Simulation summary

With r2SCAN, we obtain for Co2NbSi2 (I4/mmm) a calculated E_g of 0.00 eV.

Calculations on Pd4Au (C2/m) with HSE06 yield a calculated E_g of 0.00 eV.

With CAM-B3LYP, we obtain for CsKF2 (R-3m) (using the RbKF2 cell parameters) a calculated E_g of 11.16 eV.

Calculations on Mg2Cd3SeTe4 (R3m) (+1.6% biaxial strain in the (10-10) plane) with HSE06 yield a calculated E_g of 1.35 eV.

Calculations on ScAlTa2O8 (Imm2) with CAM-B3LYP yield a calculated E_g of 7.59 eV.

With r2SCAN, we obtain for V4FeMo3 (Fmmm) a calculated E_g of 0.00 eV.

With PBEsol, we obtain for BaZrN2 (P4/nmm) (remark: doubtful: two programs disagree under PBEsol) a calculated E_g of 0.93 eV. When BaZrN2 (P4/nmm) is measured, the band gap is 1.97 eV (polycrystal, optical absorption edge).

Calculations on AgH4MoNS4 (I-4) with B1WC yield a calculated E_g of 2.26 eV.

With TASK, we obtain for Pb4SnSe3Te2 (R3m) (remark: doubtful: the cells may differ in a second way, such as a distortion that only some of them made, so their differences needn't come from the stated change) a calculated E_g of 1.23 eV.

Calculations on SnGe5C2 (Cmm2) (at 4 gigapascals) with HSE12s yield a calculated E_g of 0.00 eV.

Calculations on AlBN2 (R3m) with PBEsol yield a calculated E_g of 3.00 eV.

With WC, we obtain for Ba2SeTe (P4/mmm) a calculated E_g of 1.63 eV.

With DD-RSH-CAM, we obtain for BaY2O4 (Fd-3m) a calculated E_g of 6.27 eV.

Calculations on LaScAl2 (Fm-3m) (on the lattice of LaScZn2) with HSE06 yield a calculated E_g of 0.00 eV.

With r2SCAN, we obtain for Ta2CrIr (P4/mmm) a calculated E_g of 0.00 eV.

With HSE06, we obtain for MgSc2Ru (P4/mmm) a calculated E_g of 0.00 eV.

Calculations on Ta2W2Cu (C2/m) (on the lattice of Ta2W2Mo) with PBEsol yield a calculated E_g of 0.00 eV.

With HSE06, we obtain for Mg4TaNbN6 (C2) a calculated E_g of 1.94 eV.

Calculations on A15 V3Pt (+0.75% strain applied along the [110] axis) with TM yield a calculated E_g of 0.00 eV. Experimentally, unstrained V3Pt (Pm-3n) has a band gap of 0 eV (a metal, no gap).

Calculations on Hf3PtAl3Si2 (P-62m) with HISS yield a calculated E_g of 0.00 eV.

With HSE06, we obtain for NiPd3Si8 (Pm-3m) a calculated E_g of 0.00 eV.

Calculations on MnCoSi4 (P4/mmm) (using the MnOsSi4 cell parameters) with HSE06 yield a calculated E_g of 0.00 eV.

With OFR2, we obtain for Sr3CaSe8 (P2) a calculated E_g of 0.54 eV.

With r2SCAN, we obtain for Ti2N2O (I4/mmm) a calculated E_g of 1.01 eV.

With LAK, we obtain for AlBiO4 (Cmcm) a calculated E_g of 0.87 eV.

With HSE06, we obtain for VW4 (R-3m) a calculated E_g of 0.00 eV.

Calculations on Sr2Cu3Ge (R-3m) with HISS yield a calculated E_g of 0.00 eV.

With r2SCAN, we obtain for NaLi2BiBr6 (R-3) a calculated E_g of 3.80 eV.

Calculations on MgIn3O (Pm-3m) with r2SCAN yield a calculated E_g of 0.00 eV.

With revTPSS, we obtain for Zr2CS MAX phase a calculated E_g of 0.00 eV. As measured, it has a band gap of 0 eV (211 MAX phase, hexagonal, metallic, no gap).

Calculations on ZrTi5Sn2 (I4/mmm) with HSE06 yield a calculated E_g of 0.00 eV.

Calculations on BaSiO3 (P212121) with PBEsol yield a calculated E_g of 4.72 eV.